Formula; Symmetry; System; Theory; Cell volume per atom [A^3/atom]; measured
KTaSe2; P63/mmc; -; MACE-MPA-0 (machine-learned potential); 23.0; -
Mg6Si2NF; Fm-3m; -1.6% biaxial strain in the (111) plane; LDA; 14.7; -
CrV2CN2; Fmmm; +1% biaxial strain in the (001) plane; GGA-PBEsol; 8.6; -
Pt4PdFe7; P-1; -; GGA-PBEsol; 13.1; -
ZrSn2PtSe8; P2/m; at 1 GPa; rev-vdW-DF2; 24.5; -
Ti2Mo2CN; Imm2; -; PET-MAD-S 1.6 (machine-learned potential); 12.4; -
Ag2SnSSe2; Cmc2_1; -; GGA-PBEsol; 25.7; -
intermetallic Pt7Sn; Fm-3m; -; GFN1-xTB (tight binding); 16.7; -
BaW7O9; P4/mmm; -; HSE; 11.9; -
Ag2HgSiS4; Pmn2_1; -4.5% biaxial strain in the (001) plane; r²SCAN; 21.3; -
alpha-diplatinum silicide; -; +1.2% biaxial strain in the (100) plane; SCAN+rVV10; 15.0; unstrained Pt2Si (I4/mmm): volume = 15.49 Å³/atom (diffraction)
Li2HgSiSSe3; Cm; Cm order with 50% unlike pairs; PET-OMat-S (machine-learned potential); 24.2; -